Computed values

Compound & Space group & Case & Functional & Remark & net magnetization [Bohr magnetons per atom] & experiment \\
\hline
VS2 & - & sheet, on the lattice of TaS2 & LDA & - & 0.1 & - \\
A15 vanadium-gallium & Pm-3n & - & PBEsol & doubtful & 0.0 & - \\
wolframite nickel tungsten oxide & - & AFM stacking of FM (001) layers & BLYP & - & 0.0 & - \\
ThFe2 & Fd-3m & at 3 gigapascals & LDA & - & 1.0 & - \\
CrMn3O8 & C2/m & +1.6% uniaxial strain along [001] & PBE & - & 0.1 & - \\
Ba2ZrRuO6 & Fm-3m & - & WC & - & 0.2 & - \\
TiRu3CN3 & P3m1 & at the lattice parameters of TiMo3CN3 & LAK & - & 0.1 & - \\
L12 Pt3Ni & - & - & r2SCAN & not the ground state; doubtful & 0.4 & - \\
MnBr2 & R-3m & - & rev-vdW-DF2 & not the ground state & 1.7 & - \\
HfMo2TiO8 & P2/m & +1% strain applied along the [001] axis & HSE06 & - & 0.3 & - \\
NdAuAl4Ge2 & R-3m & +2% biaxial strain in the (10-10) plane, other dimensions held & PBE & - & 0.4 & unstrained NdAuAl4Ge2 (R-3m): saturation moment per atom 0.1762 μB (single crystal, in a saturating field, along c, 1.8 K, magnetisation at 7 T) \\
CuNi & P-6m2 & at 7.5 gigapascals & LDA (VWN) & doubtful & 0.0 & - \\
BaMn2As4 & Fddd & - & PBE & - & 0.4 & - \\
MnFeNi2 & I-4m2 & +1.2% biaxial strain in the (001) plane & PBEsol & not the ground state & 1.8 & - \\
W2TiReS8 & P3m1 & -1% uniaxial strain along [11-20] & PBEsol & - & 0.0 & - \\
NaKNiF4 & I4mm & biaxially strained by +2.4% in the (001) plane & LDA+U & - & 0.3 & - \\
VSnS4 & P2/m & - & PBE+D3(BJ) & - & 0.1 & - \\
beta-Fe2PO5 & I41/amd & -1% uniaxial strain along [110] & r2SCAN & - & 0.0 & - \\
DyPtBi & F-43m & - & LDA (VWN) & - & 1.6 & - \\
L12 MnPt3 & Pm-3m & - & RPBE & - & 1.0 & saturation moment per atom 1.03 μB (Cu3Au type, 77 K) \\
cubic europium titanium oxide & - & - & PBE & - & 1.4 & EuTiO3 (perovskite, slightly tetragonal at low temperature, I4/mcm): saturation moment per atom 1.346 μB (powder, SQUID magnetometry) \\
Mo3Ni5B2 & P4/mbm & - & PBE & - & 0.0 & - \\
Pd2CoAl & P3m1 & at 2.5 gigapascals & BLYP & - & 0.3 & - \\
Co2Ni2Cu & R3m & (0001) in-plane biaxial strain of +1.5%, no out-of-plane cell relaxation & LDA & - & 0.9 & - \\
Sr2RuFeO6 & P4/mmm & +1.5% strain applied along the [110] axis & rSCAN & - & 0.7 & - \\
face-centered cubic cobalt metal & - & biaxially strained by +1.2% in the (001) plane & PBEsol & - & 1.6 & unstrained Co (fcc, Fm-3m): saturation moment per atom 1.7 μB (approximate value) \\
Sr2VSbO6 & P4/mmm & - & PBE & - & 0.2 & - \\
Rb2ZnV2O7 & Cc & - & PBE+U & - & 0.0 & - \\
B1 chromium(III) nitride & - & - & LAK & not the ground state & 1.5 & - \\
Ni2Cu3 & R-3m & +3% strain applied along the [0001] axis & PBEsol & doubtful & 0.0 & - \\
PbV3O8 & Cmmm & - & PBEsol & - & 0.2 & - \\
Cu5Zn2O7 & C2/m & - & PBEsol & - & 0.0 & - \\